{"formula": "cubic Rb3Bi", "sg": "Fm-3m, no. 225", "xc": "r2SCAN+rVV10", "bulk elastic modulus [GPa]": 13}
{"formula": "MgPt5P (112) surface", "sg": "P4/mmm, no. 123", "xc": "r²SCAN", "surface energy [J/m^2]": 1.62}
{"formula": "HfNiGe", "sg": "Pnma", "xc": "r²SCAN", "modulus of rigidity [GPa]": 95, "tensile modulus [GPa]": 240}
{"formula": "β-TaON", "sg": "P2_1/c, no. 14", "case": "start: r²SCAN", "xc": "G0W0@r2SCAN", "smallest vertical quasi-particle gap at the G₀W₀ level with an r²SCAN reference [eV]": 3.23, "G₀W₀/r²SCAN gap difference E_g(direct) − E_g(fundamental) [eV]": 0.20, "observed": "smallest direct gap 2.67 eV (powder, optical)"}
{"formula": "Ti3SnO8", "sg": "P2, no. 3", "xc": "r²SCAN", "formation energy [eV atom⁻¹]": -2.94}
{"formula": "SrGa2Te4", "sg": "I-4, no. 82", "xc": "HSE06", "theoretical bandgap energy [eV]": 2.41, "observed": "SrGa2Te4 (I4/mcm): band gap 0.93 eV (powder, 295 K, diffuse reflectance)"}
{"formula": "SmInS3", "sg": "Pnma, no. 62", "xc": "r2SCAN+rVV10", "static relative permittivity": 24.2}
{"formula": "Na3MoO4", "sg": "Pmn21", "xc": "r2SCAN+U+rVV10", "theoretical minimum direct band gap [eV]": 1.66, "theoretical SOC-corrected band gap [eV]": 1.64}
{"formula": "La2HfO5 (210) surface", "sg": "Pnma, no. 62", "xc": "r²SCAN", "ionization potential (IP) [eV]": 5.97}
{"formula": "SrAl2O4", "sg": "P21", "xc": "r2SCAN0", "V/N [A^3/atom]": 13.5, "observed": "volume 13.71 Å³/atom (diffraction)"}
{"formula": "Ta4BTe8", "sg": "Pbam, no. 55", "xc": "r2SCAN+rVV10", "modulus of rigidity [GPa]": 29, "tensile modulus [GPa]": 65}
{"formula": "PrCo12B6", "sg": "R-3m", "xc": "r²SCAN", "V/N [A^3/atom]": 9.9}
{"formula": "Sc3AlO6", "sg": "R-3", "xc": "the Bethe-Salpeter equation for an X-ray absorption spectrum (on r2SCAN's bands)", "Bethe–Salpeter O 1s photoabsorption cross section at the lowest-energy peak [Mb]": 1.60}
{"formula": "MgSb2 (100) surface", "sg": "I4_122, no. 98", "xc": "r²SCAN", "surface energy [J/m^2]": 0.49}
{"formula": "MgZnS2", "sg": "P-4m2, no. 115", "xc": "r2SCAN with independent particles and HSE06's gap, where absorption reaches 1 per μm", "photon energy at which the absorption coefficient reaches 1 μm⁻¹ [eV]": 3.83}
{"formula": "MgHfN2", "sg": "R-3m, no. 166", "xc": "DD-r2SCANH with spin-orbit coupling", "smallest vertical gap relative to the band gap E_g, both from DD-r2SCANH [eV]": 1.21}